Computed values

formula & space group & functional & remark & result & expt. \\
\hline
Ra₂LiAtO₆ & Fm3̄m, no. 225 & r²SCAN shifted to the HSE06 gap & - & direct contribution to the absorption coefficient at 589 nm 0.00 per μm; ideal solar cell efficiency for a 0.5 μm thick absorber with direct absorption only 6.9 % & - \\
Pt₃Mg & Cmmm, no. 65 & DFT-r2SCAN & - & atomic volume 15.2 Å^3/atom & Pt3Mg (P4/mmm): volume 14.00 Å³/atom (diffraction) \\
WCaBa₂O₆ & I4/m, no. 87 & r²SCAN with spin–orbit coupling & - & SOC-induced valence-band spin splitting 0.00 meV; k-linear spin-splitting coefficient of the valence band 0.00 eV Å; spin-orbit-induced spin splitting in the conduction band 0.00 meV; spin-splitting coefficient α_CB 0.00 eV Å & - \\
Os₂Sr₃O₁₀ & C2/m, no. 12 & DFT-r2SCAN & - & effective electron mass at 2° to the ab-plane normal 2.2 m₀; electron effective mass m_e* along the b direction 5.6 m₀; electron effective mass at 2° from the a axis 6.3 m₀ & - \\
Pa₂MnSe₆ & P2₁/c, no. 14 & DFT-r2SCAN & - & energy above the ground-state hull 7 meV/atom; E_coh 4.83 eV/atom; theoretical density 7.64 g/cm³; ΔH_f (incl. SOC) -1.379 eV/atom & - \\
InZnHo & P6₃/mmc, no. 194 & DFT-r2SCAN & - & ρλ along the worst axis 24.7 ×10⁻¹⁶ Ω m² & - \\
LaK₂CsCl₆ & R3, no. 146 & DFT-HSE06 & - & calculated band-gap energy 6.64 eV & - \\
Mg₂₃Ba₆ & Fm3̄m, no. 225 & DFT-r2SCAN & - & bulk modulus 26 GPa & - \\
Cr8Fe & I4/mmm & DFT-r2SCAN & - & ρλ along the worst axis 108 ×10⁻¹⁶ Ω m² & - \\
GaMnBa₂Se₅ & Cmc2₁, no. 36 & DFT-HSE06 & - & calculated band-gap energy 0.18 eV & - \\
PuRb₅O₆ & C2/m, no. 12 & DFT-r2SCAN & - & hole mass m_h at 3 degrees from [101] 3.9 m₀; b-axis hole effective mass 5.0 m₀; hole mass m_h at 5 degrees from [101̄] 7.4 m₀ & - \\
Sn₃GaIr₄La₂ & P4̄m2, no. 115 & DFT-r2SCAN & - & principal EFG component V_zz at the La site 4.35 ×10²¹ V/m²; EFG asymmetry parameter η at the La site 0.12; La NQCC (absolute value) 21.6 MHz; maximum lanthanum nuclear quadrupole resonance (NQR) frequency 4.63 MHz; principal EFG component V_zz at the Ga site -1.79 ×10²¹ V/m²; EFG asymmetry parameter η at the Ga site 0.00 & - \\
GaTb₄SbS₉ & Aea2, no. 41 & r²SCAN shifted to the HSE06 gap & 4f levels left out & direct absorption edge (α = 1 μm⁻¹) 3.19 eV; calculated E_onset − E_g 0.06 eV; direct absorption edge (α = 10 μm⁻¹) 3.37 eV; direct contribution to the absorption coefficient at 589 nm 0.00 per μm; ideal solar cell efficiency for a 0.5 μm thick absorber with direct absorption only 2.9 % & - \\
Ba3CaAg2 & C2/m & DFT-r2SCAN & - & magnetization M 0.11 Bohr magnetons per atom & - \\
SrMgZn2Ga & Imm2 & DFT-r2SCAN & - & spectral width of the hyperbolic regime 0.00 eV; average interband ε₂ between 800 and 2500 nm 22 & - \\
MgRu5Ga6 & Immm & DFT-r2SCAN & - & imaginary part of the interband dielectric function at 0.5 eV 20; imaginary part of the interband dielectric function at 0.75 eV 29; imaginary part of the interband dielectric function at 1 eV 26; imaginary part of the interband dielectric function at 1.25 eV 25; imaginary part of the interband dielectric function at 1.5 eV 29; imaginary part of the interband dielectric function at 2 eV 19 & - \\